First-principles data

When Au₃RbSi (R3m) (+1% biaxial strain in the (11-20) plane) is calculated with r²SCAN (remark: without LO-TO splitting), the highest zone-center phonon frequency is 305 cm⁻¹.
We ran PET-OMat-S (machine-learned potential) on LaLiTe₂ (P3m1) and found that its volume is 35 Å³ per atom.
When SnS2 (P-3m1) is measured, the thermal conductivity is 3.45 W/(m K) (nanostructure, 16 nm, in the basal plane, 295 K, microfabricated thermoelectric measurement platform). We ran r2SCAN+D3(BJ) on 2H-SnS2 (P-3m1) (remark: doubtful: two programs disagree under rev-vdW-DF2) and found that its lattice thermal conductivity along the c axis at 300 K is 2.207 W/(m K).
When ZrCu₄S₄ (I4̄2m) (+1.6% biaxial strain in the (110) plane, other dimensions held) is calculated with r²SCAN, the calculated smallest direct gap is 1.929 eV.
When Al₃NiAg₂ (P4/mmm) is calculated with mBEEF, the volume is 14 Å³ per atom.
We ran HSE on barium hexafluorotitanate (BaTiF₆) (R3̄m) (-1.2% uniaxial strain along [11-20]) and found that its calculated smallest direct gap is 6.831 eV.
We ran GGA-PBEsol on In5GaAs2P2Sb2 (C2) and found that its shear modulus (Hill average) is 25.99 GPa, its Young's modulus (Hill average) is 67.39 GPa, its highest zone-centre vibration of the computed cell is 310.1 cm⁻¹, its energy of mixing from In5GaP4Sb2 and In5GaAs4Sb2 in the C222 structure is 0.138 meV/atom, its Poisson's ratio (Hill average) is 0.296 and its Vickers hardness (empirical estimate) is 3.925 GPa.
When V2NSb (P63/mmc) is calculated with MS-PBEl, the volume is 13 Å³ per atom.
When GeIBr₂ (C2/m) is calculated with optB88-vdW, the calculated band gap is 1.7 eV.
When MgZn4STe4 (I-4) is calculated with PBE0-1/3, the calculated band gap is 3.6 eV.
We ran r²SCAN on Sc₂ZnO (R3m) (on the lattice of MgSc2O) and found that its calculated band gap is 0.0 eV.
We ran r²SCAN on Ra₂Rb₂SO₂ (C2/m) and found that its volume is 32 Å³ per atom.
We ran PBEsol+DMFT on Zr2TiVN4 (P3m1) (on the lattice of Zr2TiNbN4) and found that its largest lasting moment of a d shell in the paramagnet is 0.503 μB, its largest instantaneous moment of a d shell is 1.810 μB and its mass enhancement of the quasiparticles is 1.299.
When Bi₂RbTlS₄ (C2) is calculated with GGA-PBEsol, the bulk modulus is 19 GPa.
When Bi₄Sr₄Rb₃K (I4mm) (+1.2% biaxial strain in the (001) plane) is calculated with HSE, the lowest optical phonon at the zone centre (negative if imaginary) is 18.95 cm⁻¹.
When Co₅W (P6̄2m) is calculated with EAM (force field), the volume is 12 Å³ per atom.
When Sn₃Pd₂ (P3̄m1) (on the lattice of Pd2Ga3) is calculated with GGA-PBEsol, the density of states within about 0.2 eV of the Fermi level is 0.372 states/eV per atom.
When SnPbS₂ (R3̄m) (+1.5% biaxial strain in the (0001) plane) is calculated with MS1, the volume is 26 Å³ per atom.
We ran r²SCAN on VMnIrNi (Pmmm) (+2% uniaxial strain along [100], other dimensions held) (remark: doubtful) and found that its density of states within about 0.2 eV of the Fermi level is 0.767 states/eV per atom, its mean Fermi velocity is 3.211 10⁵ m/s, its spin polarisation near the Fermi level is -45.44 %, its largest spin moment on one atom is 3.487 μB, its energy relative to the unstrained cell is 4.167 meV/atom and its uniaxial stress, positive in tension is 5.056 GPa.
We ran SG4 on InZr₂S₄ (P2/m) and found that its volume is 24 Å³ per atom.
When RbAs (Cmcm) (on the lattice of CsAs) is calculated with GGA-PBEsol, the calculated band gap is 0.0 eV.
When Pb2Sb2O7 (C2/m) is calculated with GGA-PBEsol, the lowest optical phonon at the zone centre (negative if imaginary) is 52.19 cm⁻¹, the mean electronic relative permittivity is 5.112 and the long-wavelength refractive index (mean over directions) is 2.261.
When IrAgNiCo (Pmm2) (-1% uniaxial strain along [010]) is calculated with vdW-DF-cx, the net magnetic moment is 0.7 μB per atom.
When Sr₃GeO₅ (P4̄3m) is calculated with r²SCAN, the volume is 17 Å³ per atom.